Simulation summary

Ru3Co2NiCu2 (C222) was studied in PBEsol, where its lattice parameter a equals 5.082 angstrom, its cell length b equals 7.282 angstrom, its lattice parameter c equals 5.083 angstrom, its density equals 10.71 g/cm³ and its mean nearest-neighbour distance equals 2.521 angstrom.
Zr3Al (Pm-3n) (cell parameters taken from Nb3Al) was studied in PBEsol, where its polycrystalline longitudinal elastic wave velocity vl equals 6.379 km s⁻¹, its shear sound speed (polycrystalline) equals 3.205 km s⁻¹ and its Debye characteristic temperature from elastic data equals 416.1 K.
Ca2BiTaO6 (Pmm2) was studied in PBEsol (remark: doubtful), where its hole effective mass mh* harmonically averaged over directions equals 1.214 m_0.
Within PBE, hexagonal trisodium bismuthide (P63/mmc) (remark: doubtful) is found to have an arithmetic mean of the Voigt and Reuss shear moduli of 10.24 GPa, a Hill Young's modulus EH of 25.73 GPa, an elastic tensor component C11 of 35.13 GPa, an elastic tensor component C12 of 14.39 GPa, an elastic tensor component C13 of 4.37 GPa and an elastic tensor component C33 of 42.17 GPa.
Within PBEsol, In4GaP3Sb2 (R3m) (-1.5% biaxial strain parallel to (0001)) is found to have a volume of 27.3 Å³ per atom.
SrPbZr2O6 (P4/mmm) was studied in r2SCAN, where its formation energy from the elements equals -3.15 eV/atom.
Within PET-OMat-S+D3(BJ) (machine-learned potential), WMoO4 (P-6m2) (-3% biaxial strain in the (0001) plane) is found to have a minimum optical phonon frequency ω_min at the Γ point (imaginary modes negative) of 23.42 cm^-1.
Within PET-MAD-S 1.6 (machine-learned potential), Ga2AlN3 (I-4m2) is found to have an arithmetic mean of the Voigt and Reuss shear moduli of 117.7 GPa, a Hill Young's modulus EH of 294.1 GPa, an elastic tensor component C11 of 389.7 GPa, an elastic tensor component C12 of 46.76 GPa, an elastic tensor component C13 of 150.9 GPa and an elastic tensor component C33 of 285.1 GPa.
Within r2SCAN+rVV10, Co2PdPtNi2 (P3m1) (+1.6% [0001] uniaxial strain) is found to have a D(E) averaged from about 0.2 eV below to about 0.2 eV above EF of 0.987 states/eV per atom, a spin polarization near the Fermi level of -70.37 % and a highest spin moment of any atom of 2.112 Bohr magnetons.
Within PBEsol, CuMnO2 (P-1) (5 GPa) is found to have a volume of 10.7 Å³ per atom. In the lab, CuMnO2 (C2/m) at ambient pressure shows a volume of 11.38 Å³/atom (diffraction).
Within PBEsol+D3(BJ)-ATM, AlCu (P-6m2) is found to have a minimum optical phonon frequency ω_min at the Γ point (imaginary modes negative) of 186.4 cm^-1.
Within PBE+D3(BJ), Mg2PI (R3m) is found to have an arithmetic mean of the Voigt and Reuss shear moduli of 10.55 GPa, a Hill Young's modulus EH of 28.21 GPa, an elastic tensor component C11 of 65.33 GPa, an elastic tensor component C12 of 35.62 GPa and an elastic tensor component C13 of 10.64 GPa.